PbFe6O10 (F23)
functional: r²SCAN+U
mean atomic volume: 15 Å3/atom

MnCoAs (Pnma, no. 62)
functional: r2SCAN meta-GGA
mean atomic volume: 13 Å3/atom

In₂TeS₅ (P1̄, no. 2)
functional: r²SCAN+rVV10
mean atomic volume: 24 Å3/atom

Ga2GeTe4 (P1)
functional: r²SCAN+rVV10
mean atomic volume: 30 Å3/atom

Ra₂Sb₂Te₃ (R3̄m, no. 166)
functional: rev-vdW-DF2
mean atomic volume: 45 Å3/atom

GaTa₃N₆ (Ia3̄, no. 206)
functional: r2SCAN meta-GGA
mean atomic volume: 11 Å3/atom

SrC₃ (C2/m, no. 12)
functional: r²SCAN+rVV10
mean atomic volume: 16 Å3/atom

HfSnMoTe₆ (P1, no. 1)
functional: r²SCAN+rVV10
mean atomic volume: 30 Å3/atom

rock-salt InSb (Fm-3m)
functional: r²SCAN+rVV10
mean atomic volume: 28 Å3/atom
experiment: InSb (F-43m): volume 34.12 Å³/atom (diffraction)

HfSn₃O₅ (P2₁/c, no. 14)
functional: r²SCAN+rVV10
mean atomic volume: 15 Å3/atom

copper aluminium disulphide (CuAlS₂) (P4̄2m, no. 111)
functional: r2SCAN meta-GGA
mean atomic volume: 20 Å3/atom
experiment: CuAlS2 (I-42d): volume 18.38 Å³/atom (diffraction)

B2 YCu
functional: r2SCAN meta-GGA
mean atomic volume: 21 Å3/atom

Mn₂O₂(SO₄) (R3m, no. 160)
functional: r²SCAN+U
mean atomic volume: 14 Å3/atom

Ba₄CoFeN₄ (Pnma, no. 62)
functional: r2SCAN meta-GGA
mean atomic volume: 22 Å3/atom

Hg3BeS4 (P42/mcm)
functional: r²SCAN+rVV10
mean atomic volume: 27 Å3/atom

Cu₄O (Pma2, no. 28)
functional: r2SCAN meta-GGA
mean atomic volume: 12 Å3/atom

CrOF (Pmn2₁, no. 31)
functional: r²SCAN+U
mean atomic volume: 11 Å3/atom

Y₃Fe₂Si₄ (Amm2, no. 38)
functional: r2SCAN meta-GGA
mean atomic volume: 18 Å3/atom

Ga₃N₂ (Imm2, no. 44)
functional: r2SCAN meta-GGA
mean atomic volume: 13 Å3/atom

Sr₂Al₂O₅ (P1̄, no. 2)
functional: r2SCAN meta-GGA
mean atomic volume: 15 Å3/atom

Ho3Fe11B4 (P6/mmm)
functional: r2SCAN meta-GGA
mean atomic volume: 13 Å3/atom

Sc₂MoFe₃ (R3̄m, no. 166)
functional: r2SCAN meta-GGA
mean atomic volume: 15 Å3/atom

Ni₃SnTe₄ (R3m, no. 160)
functional: r²SCAN+rVV10
mean atomic volume: 22 Å3/atom

Y3SnAs2 (P-3m1)
functional: r2SCAN meta-GGA
mean atomic volume: 26 Å3/atom